DFT (LDA) gives Zr4I4BrCl3 (P1) an average volume per atom of 26.2 Å³ per atom.

DFT-PBEsol predicts that C4 Ge2 Si1 Sn1 (I212121, no. 24) has an average volume per atom of 12.4 Å³ per atom.

DFT (r2SCAN) predicts that Cu3 Pd1 (P63/mmc, no. 194) has an average volume per atom of 12.4 Å³ per atom. As measured, Cu3 Pd1 (P4/mmm) has a volume of 12.50 Å³/atom (diffraction).

SCAN+rVV10 predicts that C1 Hg1 N2 (C2/m, no. 12) has an average volume per atom of 13.9 Å³ per atom. Measurements on C1 Hg1 N2 (P21/c) find a volume of 15.25 Å³/atom (diffraction).

PET-MAD-S 1.6 (machine-learned potential) gives Ag1 I4 Li2 Na1 (Aem2, no. 39) an average volume per atom of 35.8 Å³ per atom.

hybrid DFT (HSE06) gives Bi1 Fr1 Pb1 (Imm2, no. 44) an average volume per atom of 47.3 Å³ per atom.

DFT (r2SCAN) predicts that Au3 Pt1 (P-6m2, no. 187) has an average volume per atom of 16.9 Å³ per atom.

PET-OMat-S (machine-learned potential) gives Cr1 Ir1 Ti2 (Fm-3m, no. 225) an average volume per atom of 14.4 Å³ per atom.